| compound | symmetry | case | functional | remark | theoretical band gap [eV] | observed |
|---|---|---|---|---|---|---|
| Sr$_{3}$CoC$_{3}$P$_{2}$N | Pm | - | r2SCAN50 | - | 2.50 | - |
| CrAl$_{2}$ | - | (001)-oriented film, thickness ~12 Å, Ga replacing the outermost Al atoms | PBEsol+DMFT | - | 0.00 | - |
| SrMg2Zn2O5 | C2/m | - | HSE | - | 3.67 | - |
| Yb$_{6}$O$_{6}$Se$_{2}$S | P$\bar{3}$1m | - | HSE | doubtful: two programs disagree under PBEsol; 4f levels left out | 3.32 | - |
| CsBrF$_{6}$(11$\bar{2}$0) slab | R$\bar{3}$m | 8.6-Å-thick slab | r²SCAN | - | 3.68 | - |
| Ti$_{2}$Pt | - | (100)-oriented film, thickness ~8 Å, Ag replacing the outermost Pt atoms | HISS | - | 0.00 | - |
| Sr$_{3}$MgIn$_{2}$ | - | (110)-oriented film, film thickness ~9 Å | HSE | - | 0.00 | - |
| Ba$_{3}$LaAg$_{4}$(110) slab | P4/mmm | 11.1-Å-thick slab | HISS | - | 0.00 | - |
| Si$_{8}$P$_{7}$N | Cm | - | HSE | - | 0.71 | - |
| TaFe2Pt | I-4m2 | (100) surface, 5.6 Å film | HSEsol | - | 0.00 | - |
| Zr4Ni4LiAg | P4/m | - | HSE | - | 0.00 | - |
| Zr$_{2}$Fe$_{8}$SiGe$_{3}$ | Amm2 | - | r²SCAN | - | 0.00 | - |
| Pd$_{2}$AuAg$_{2}$In$_{2}$(100) slab | C2/m | 4.6-Å-thick slab | HSE | - | 0.00 | - |
| CsRbH2Cl4 | I422 | (100) surface, 10.7 Å film | r²SCAN | - | 6.03 | - |
| In$_{4}$PAsSb$_{2}$(11$\bar{2}$0) slab | P3m1 | 4.4-Å-thick slab | HISS+SOC | - | 2.28 | - |
| Ca$_{3}$Y(101) slab | P4/nmm | 11.1-Å-thick slab | v2-sregTM | - | 0.00 | - |
| CsRbInBr$_{5}$ | Pmmm | - | HSE | - | 3.00 | - |
| Ga5P4As | I-4m2 | (100) surface, 7.8 Å film | HSE | - | 1.85 | bulk Ga5P4As (alloy, F-43m): band gap 2.2 eV (300 K) |
| CuAl$_{2}$Se$_{4}$(101) slab | I$\bar{4}$2m | 4.8-Å-thick slab | r2SCAN+SOC | - | 0.00 | - |
| CaSc$_{4}$Ni$_{5}$(110) slab | P4/mmm | 6.7-Å-thick slab | HSE | - | 0.00 | - |
| CoAl$_{3}$(0001) slab | P6$_{3}$/mmc | 11.2-Å-thick slab | LDA | - | 0.00 | - |
| TaCoCuAl | F-43m | (110) surface, 4.2 Å film | optB86b-vdW | doubtful: the gap is so narrow that the bands may be crossed or inverted | 0.03 | - |
| TiW2 | I4/mmm | (001) surface, 4.7 Å film | PBEsol+DMFT | - | 0.00 | - |
| YB(100) slab | Cmcm | 7.0-Å-thick slab | HISS | - | 0.00 | - |
| CdZn$_{3}$Se$_{3}$Te(11$\bar{2}$0) slab | P3m1 | 6.2-Å-thick slab | HISS | - | 3.08 | - |
| La$_{3}$Rh$_{2}$CuIn$_{3}$(10$\bar{1}$0) slab | P$\bar{6}$2m | 19.5-Å-thick slab | HSEsol | - | 0.00 | - |
| Nb$_{5}$Ni(010) slab | Cmmm | 13.2-Å-thick slab | r²SCAN | - | 0.00 | - |
| Rb2SrSn2S4 | C2/m | - | HSE | - | 1.35 | - |
| Mg$_{2}$Cd$_{2}$S$_{3}$Se | Pmmm | - | SOGGA11 | - | 0.56 | - |
| NiIn$_{6}$Bi$_{2}$(10$\bar{1}$0) slab | P$\bar{6}$2m | 6.9-Å-thick slab | HSE | - | 0.00 | - |
| MgPd$_{2}$(001) slab | Pnma | 8.1-Å-thick slab | r2SCAN+SOC | - | 0.00 | - |
| RbGeF$_{2}$Cl(010) slab | P2$_{1}$/m | 15.0-Å-thick slab | optB88-vdW | - | 3.67 | - |